First-principles data

When a Sn substitutional on In (Sn_{In}) (site 1 of 2) in ScInO3 [#146] (on 1 of 8 sublattice sites) is calculated with HSE06, the computed widest gap in the density of states around EF is 4.191 eV and the computed energy gap between occupied and unoccupied states is 0.000 eV.
We ran HSE06 on a S substitutional on Cl (S_{Cl}) in KClF6 [#148] (on 1 of 4 sublattice sites) (remark: doubtful: the cell's symmetry or starting geometry may have kept it from a lower structure) and found that its computed widest gap in the density of states around EF is 3.402 eV and its computed energy gap between occupied and unoccupied states is 0.000 eV.
When K2SCl6 [#225] is calculated with HSE06, the computed widest gap in the density of states around EF is 2.824 eV and the computed energy gap between occupied and unoccupied states is 2.824 eV.
We ran HSE06 on S substituting for Te (3-fold site) in RuFeTe4 [P2/m] (1 in 16) and found that its computed widest gap in the density of states around EF is 1.133 eV and its computed energy gap between occupied and unoccupied states is 1.133 eV.
When a Pb substitutional on Tl (Pb_{Tl}) in Tl2TeS3 [#62] (on 1 of 8 sublattice sites) is calculated with HSE06, the computed widest gap in the density of states around EF is 0.531 eV and the computed energy gap between occupied and unoccupied states is 0.000 eV. Experiment gives undoped Tl2TeS3 (Pnma) a smallest direct gap of 1.61 eV (UV/Vis/NIR absorption).
When a S substitutional on O (S_{O}) (next to 2 Ta) in cubic pyrochlore calcium pyrotantalate (on 1 of 28 sublattice sites) is calculated with r2SCAN, the computed widest gap in the density of states around EF is 2.214 eV and the computed energy gap between occupied and unoccupied states is 2.214 eV.
When alpha-PbO2-type SnO2 [Pbcn] is calculated with RS-DDH, the computed widest gap in the density of states around EF is 3.863 eV and the computed energy gap between occupied and unoccupied states is 3.863 eV. In the lab, SnO2 (Pbcn) shows a band gap of 3.74 eV (film, optical transmission).
We ran HSE06 on CsKAs2P [#69] and found that its computed widest gap in the density of states around EF is 0.966 eV and its computed energy gap between occupied and unoccupied states is 0.966 eV.
When a Se substitutional on P (Se_{P}) in Zn3PBrI2 [#6] (on 1 of 4 sublattice sites) is calculated with HSE06, the computed widest gap in the density of states around EF is 2.454 eV and the computed energy gap between occupied and unoccupied states is 0.000 eV.
We ran r2SCAN on a neutral Ar interstitial in antiperovskite Rb3AuO [Pm-3m] (40-atom cell) and found that its computed widest gap in the density of states around EF is 0.274 eV and its computed energy gap between occupied and unoccupied states is 0.274 eV.
We ran LDA on neutral H in an interstitial position (H_{i}) in Ba2F2BrI [#99] (cell size N_atoms = 24) (remark: doubtful) and found that its computed widest gap in the density of states around EF is 1.720 eV.
When K2Na2SeTe [#99] is calculated with HSE06, the computed widest gap in the density of states around EF is 2.714 eV and the computed energy gap between occupied and unoccupied states is 2.714 eV.
When a sheet of GeO is calculated with LAK, the computed widest gap in the density of states around EF is 3.227 eV and the computed energy gap between occupied and unoccupied states is 3.227 eV.
We ran HSE06+D3 on Si2SSe3 [#8] and found that its computed widest gap in the density of states around EF is 3.204 eV and its computed energy gap between occupied and unoccupied states is 3.204 eV.
We ran HSE06 on a Pb substitutional on Ga (Pb_{Ga}) (site 2 of 2) in GaAlB2N4 [#156] (with 12.5% lead) (remark: doubtful) and found that its computed widest gap in the density of states around EF is 1.162 eV.
When a S substitutional on O (S_{O}) (site 6 of 6) in SrO6Br2 [#9] (on 1 of 24 sublattice sites) is calculated with DD-RSH-CAM, the computed widest gap in the density of states around EF is 6.275 eV and the computed energy gap between occupied and unoccupied states is 6.275 eV.
When yttrium orthovanadate [#141] is calculated with HSE06, the computed widest gap in the density of states around EF is 4.588 eV and the computed energy gap between occupied and unoccupied states is 4.588 eV. Experimentally, YVO4 (I41/amd) has a band gap of 3.8 eV.
When Fe substituting for Zn (site 2 of 2) in MgCd2Zn2O5 [Cm] (1 in 6) is calculated with HSE06 (remark: doubtful: the moment doesn't fit the electron count, so bands are partly filled on this k-mesh), the computed widest gap in the density of states around EF is 1.680 eV, the computed energy gap between occupied and unoccupied states is 0.000 eV, the total magnetic moment per cell is 4.5 μB and the largest atomic spin magnetic moment is 3.943 μB.
When Ge substituting for As in Ga3AlP2As2 [Amm2] (1 in 8) is calculated with mTASK, the computed widest gap in the density of states around EF is 1.839 eV and the computed energy gap between occupied and unoccupied states is 0.000 eV.
When Ba3PbSn2O9 [#164] is calculated with HSE06, the computed widest gap in the density of states around EF is 1.334 eV and the computed energy gap between occupied and unoccupied states is 1.334 eV.
We ran LDA on neutral antisite Te on the Se sublattice (Te_{Se}) (site 2 of 2) in a sheet of Mo4S5Se2Te (cell size N_atoms = 36) and found that its computed widest gap in the density of states around EF is 1.488 eV and its computed energy gap between occupied and unoccupied states is 1.488 eV.
When Ba2CaPd3O6 [#69] is calculated with TASK, the computed widest gap in the density of states around EF is 1.910 eV and the computed energy gap between occupied and unoccupied states is 1.910 eV.
When SrCaMnO4 [#107] is calculated with HSE06, the computed widest gap in the density of states around EF is 2.484 eV, the computed energy gap between occupied and unoccupied states is 2.484 eV and the largest atomic spin magnetic moment is 2.674 μB.
When LaYTl2S4 [P2/m] is calculated with HSE06, the computed widest gap in the density of states around EF is 2.271 eV and the computed energy gap between occupied and unoccupied states is 2.271 eV.